{"compound": "orthorhombic GeSiO₄", "space_group": "Pmn2₁", "system": "biaxial ε_∥ = +1.6%, (001) plane", "method": "PBEsol", "longest Ge bond length in the first coordination shell [Å]": 1.943, "perpendicular strain ε_⊥ along the (001) normal [%]": -1.559}
{"compound": "Hf₂SnS₃Se₃", "system": "free-standing 2D crystal", "method": "PBEsol", "electron affinity [eV]": 5.56}
{"compound": "monoclinic Ti₂P₂As₃Br₃", "space_group": "Cm", "method": "PBE+D3(BJ)", "crystallographic density D_x [g cm⁻³]": 4.722, "average distance from each atom to its closest neighbor [Å]": 2.377, "a-axis lattice constant [Å]": 6.667, "lattice parameter b [Å]": 10.87, "c-axis lattice parameter [Å]": 6.277, "conventional unit-cell parameter β [degrees]": 105.9}
{"compound": "Cs2NaBiF6", "space_group": "P4/mmm", "method": "PBEsol", "V/N [Å^3/atom]": 19.9, "measured": "Cs2NaBiF6 (Fm-3m): volume = 19.40 Å³/atom (diffraction)"}
{"compound": "tetragonal TiNbCuRuAl₄", "space_group": "P4̄m2", "method": "PBE", "calculated bandgap energy [eV]": 0.00}
{"compound": "orthorhombic BaCo₂CO", "space_group": "Fmmm", "method": "PBE", "V/N [Å^3/atom]": 17.3}
{"compound": "tetragonal MgZn₅P", "space_group": "P4/mmm", "method": "PBEsol", "ΔE_f [eV/atom]": 0.01}
{"compound": "orthorhombic NbAg", "space_group": "Pmma", "method": "r²SCAN", "V/N [Å^3/atom]": 17.3}